{"formula": "pyrochlore neodymium zirconium oxide", "xc": "PBEsol, at 300 K with vibrations", "PBEsol volume at 300 K including vibrational effects [Å^3/atom]": 13.91, "measured": "volume = 13.86 Å³/atom (diffraction)"}